Simulation summary

Calculations on Al2CTe (space group P-4m2, tetragonal) with r2SCAN meta-GGA yield a cell volume per atom of 18.8 A^3/atom.
Calculations on Mg3RuSc4 (space group P4/mmm, tetragonal) with HSE06 hybrid DFT yield a bulk modulus B_0 of 62 GPa.
Calculations on BaAgN2 (space group P4/mmm) with LAK yield a DOS near E_F (about ±0.2 eV) of 1.048 states/eV per atom and a mean Fermi velocity ⟨v_F⟩ of 2.653 10⁵ m/s.
With HSE06 hybrid DFT, we obtain for BaCaO8S2 (space group R-3, rhombohedral) a conduction-band effective mass of 0.48 mₑ.
With MS1, we obtain for Al3MnRh2 (space group P4/mmm, tetragonal) (biaxially strained by +2% in the (110) plane) a DOS near E_F (about ±0.2 eV) of 0.316 states/eV per atom, a spin polarization ratio near the Fermi energy of 2.12 %, a max. atomic spin moment m_s of 1.988 μB, an energy difference ΔE with respect to the unstrained lattice of 6.088 meV/atom and an average in-plane normal stress (+ tensile, − compressive) of 5.050 GPa.
Calculations on AsGaS4 (space group I-4, tetragonal) (external pressure of 3 GPa) with r2SCAN meta-GGA yield a calculated minimum direct band gap of 2.349 eV.
Calculations on SrCaNBr (space group P-3m1) with r2SCAN meta-GGA yield a static dielectric constant ε_0 of 13.3.
Calculations on MgZr2In (space group Fm-3m) with r2SCAN-L yield a calculated bandgap energy of 0.00 eV.
In the lab, O8SeTe3 (P-1) shows a volume of 14.64 Å³/atom (diffraction). With r2SCAN+D4, we obtain for O8SeTe3 (space group Ama2, orthorhombic) a cell volume per atom of 15.7 A^3/atom.
Calculations on calcite-type gallium borate (+1.6% [0001] uniaxial strain, lateral dimensions fixed) with PET-MAD-S 1.6 (machine-learned potential) yield an energy difference ΔE with respect to the unstrained lattice of 1.936 meV/atom and a tension-positive uniaxial stress of 4.426 GPa.
With GGA-PBEsol, we obtain for Lu2S (space group P6_3mc, hexagonal) a DOS near E_F (about ±0.2 eV) of 0.725 states/eV per atom, a G_Hill of 36.25 GPa, a Young's modulus E in the Hill approximation of 93.84 GPa, an elastic constant C11 of 120.9 GPa, an elastic constant C12 of 54.51 GPa and an elastic constant C13 of 51.29 GPa.
Calculations on Al4CN2O (space group I-42m) (at 12 GPa) with r2SCAN meta-GGA yield a cell volume per atom of 10.2 A^3/atom.
Calculations on Ge2Y (space group P2_1/m, monoclinic) with r2SCAN+SOC (remark: doubtful) yield a DOS near E_F (about ±0.4 eV) of 0.363 states/eV per atom.
Calculations on LiSe8 (space group C2/m, monoclinic) with PBEsol+D3(BJ)+SOC yield a DOS near E_F (about ±0.4 eV) of 0.285 states/eV per atom.
Experimentally, unstrained SiC (3C (zinc blende), F-43m) has a highest zone-centre phonon of 797.5 cm⁻¹ (292 K, FTIR reflectance). With GGA-PBEsol, we obtain for silicon carbide (space group C2/m, monoclinic) (under uniaxial strain of -1.2% in the [100] direction) (remark: without LO-TO splitting) a highest Γ-point phonon frequency of 978 cm⁻¹.
Calculations on GeIr4Si (space group P4/mmm, tetragonal) with MACE-MPA-0 (machine-learned potential) yield a bulk modulus B_0 of 234 GPa.
Calculations on Se6Si2Ti (space group P-31m, trigonal) with HSE06 hybrid DFT yield an elastic constant C33 of 129.8 GPa, an elastic constant C44 of 56.56 GPa, a Poisson's ratio (Hill) of 0.263, a longitudinal wave velocity of the polycrystalline aggregate of 5.469 km s⁻¹, a transverse acoustic velocity v_T in polycrystalline form of 3.103 km s⁻¹ and a Debye characteristic temperature from elastic data of 376.5 K.
With SevenNet-l3i5 (machine-learned potential), we obtain for Al3V2 (space group C2/m, monoclinic) (remark: doubtful: it relaxed to a cell whose proportions differ from the given one's by over 8%) a cell volume per atom of 14.3 A^3/atom.
Calculations on CdAs2 (space group I4122) with r2SCAN meta-GGA yield a calculated minimum direct band gap of 1.177 eV.
Calculations on AgPt2Ti (space group I4/mmm, tetragonal) with r2SCAN meta-GGA yield a ρ(300 K) of 10.5 μΩ-cm.
With r2SCAN meta-GGA, we obtain for BCNa (space group P6_3/mmc, hexagonal) a cell volume per atom of 9.5 A^3/atom.
Calculations on Cd3Mg2SeTe4 (space group I-4m2) (at 1 GPa) with GGA-PBEsol yield a lowest zone-center optical phonon frequency (negative if imaginary) of 28.54 cm⁻¹.
Calculations on CdMgS3SeZn2 (space group Cm, monoclinic) with r2SCAN meta-GGA yield a directional harmonic mean hole mass ⟨1/m_h*⟩⁻¹ of 0.448 mₑ, a frequency of the highest optical mode at Γ in the computed cell of 333.2 cm⁻¹ and a MgCd3S3Se–MgZn3S3Se mixing energy (Cm endmembers as reference) of 11.93 meV/atom.
Calculations on xenon difluoride (space group I4/mmm, tetragonal) with r2SCAN+D3(BJ) yield a calculated minimum direct band gap of 3.233 eV.
With r2SCAN meta-GGA, we obtain for Br2CdCl2K2 (space group C2/m, monoclinic) (biaxially strained by -1.5% in the (001) plane) (remark: without LO-TO splitting) a highest Γ-point phonon frequency of 229 cm⁻¹.
Calculations on Cu3Hf3Mo2Ti3W (space group Imm2, orthorhombic) with HSE06 hybrid DFT yield a DOS near E_F (about ±0.4 eV) of 0.583 states/eV per atom and a HfTiMoCu–HfTiWCu mixing energy (F-43m endmembers as reference) of -1.493 meV/atom.
Calculations on Ag2FeS4Si (space group Fmm2, orthorhombic) with rev-vdW-DF2 yield a max. atomic spin moment m_s of 3.059 μB.
Calculations on LaAlF6 (space group Fm-3m) with BLYP yield a cell volume per atom of 18.6 A^3/atom.
With N12, we obtain for NbTaWZn (space group I4/mmm, tetragonal) a DOS near E_F (about ±0.4 eV) of 0.528 states/eV per atom, a G_Hill of 72.11 GPa, a Young's modulus E in the Hill approximation of 192.7 GPa, a frequency of the highest optical mode at Γ in the computed cell of 222.9 cm⁻¹, a Nb2WZn–Ta2WZn mixing energy (P4/mmm endmembers as reference) of 0.882 meV/atom and a Poisson's ratio (Hill) of 0.336.
With WC, we obtain for AlCoIrTi (space group F-43m, cubic) (external pressure of 12 GPa) a cell volume per atom of 12.6 A^3/atom.
With DFT-LDA, we obtain for Cd3S3SeZn (space group R3m, rhombohedral) an elastic constant C13 of 47.15 GPa, an elastic constant C33 of 107.2 GPa, an elastic constant C44 of 18.37 GPa, a Poisson's ratio (Hill) of 0.357, a longitudinal wave velocity of the polycrystalline aggregate of 4.319 km s⁻¹ and a transverse acoustic velocity v_T in polycrystalline form of 2.037 km s⁻¹.
Calculations on ST12 germanium (biaxially strained by -1.5% in the (001) plane) with SevenNet-0 (machine-learned potential) yield an energy difference ΔE with respect to the unstrained lattice of 1.878 meV/atom and an average in-plane normal stress (+ tensile, − compressive) of -0.948 GPa.